[r²SCAN] β-Zr (Im-3m): formation energy = 0.13 eV per atom
[r²SCAN] monoclinic BPN2 (P21): formation energy = -0.65 eV per atom
[r²SCAN] triclinic NaSbBr3F (P-1): formation energy = -1.44 eV per atom
[r2SCAN+rVV10] LaCu5PO (P4/nmm): formation energy = -0.99 eV per atom
[r²SCAN] rhombohedral InMo2S4 (R-3m): formation energy = -0.80 eV per atom
[optB86b-vdW] monoclinic Tl5BiO4 (C2/m): formation energy = -0.74 eV per atom
[r²SCAN] pyrite CoS2: formation energy = -0.46 eV per atom; vs measured: formation enthalpy -140.2 kJ/mol (298 K)
[r2SCAN+rVV10] cubic Tl3NbS4 (I-43m): formation energy = -0.77 eV per atom
[r²SCAN] layered LiTiO2 (R-3m): formation energy = -2.84 eV per atom
[r²SCAN] Ba3Al4Si (P63mc): formation energy = -0.36 eV per atom
[r²SCAN] trigonal ordered Rb0.5Na0.5BF4 (P-3): formation energy = -3.21 eV per atom
[r²SCAN] C54 TiSi2: formation energy = -0.52 eV per atom; vs measured: formation enthalpy -160 kJ/mol, or -0.554 eV/atom (mass spectrometry)
[optB86b-vdW] tetragonal K2ZnI2F2 (I4/mmm): formation energy = -1.88 eV per atom
[r²SCAN] orthorhombic Rb2Li2ZrTe4 (Ibam): formation energy = -1.22 eV per atom
[r2SCAN+rVV10] CeCl2F6 (Cm): formation energy = -2.37 eV per atom
[r2SCAN+rVV10] orthorhombic Sb2O3 (Cmc21): formation energy = -1.43 eV per atom; vs measured: Sb4O6 (senarmontite, Fd-3m): formation enthalpy -344.3 kcal/mol, or -1.493 eV/atom (298 K)
[r²SCAN] anti-CdI2-type Ti2O (P-3m1): formation energy = -1.98 eV per atom
[r²SCAN] trigonal Pt2GaAl2 (P-3m1): formation energy = -0.94 eV per atom
[r²SCAN] tetragonal Lu2Hf2TaAg3 (P4/nmm): formation energy = -0.14 eV per atom
[r²SCAN] hexagonal LiTc2Rh3 (P-6m2): formation energy = -0.11 eV per atom
[r²SCAN] rhombohedral UB2C (R-3m): formation energy = -0.49 eV per atom
[HSE] NaTaO2 (P63/mmc): formation energy = -2.29 eV per atom
[r2SCAN+rVV10] monoclinic Hg5As2I4 (P21): formation energy = -0.23 eV per atom
[optB86b-vdW] hexagonal FrHgSb (P63/mmc): formation energy = -0.35 eV per atom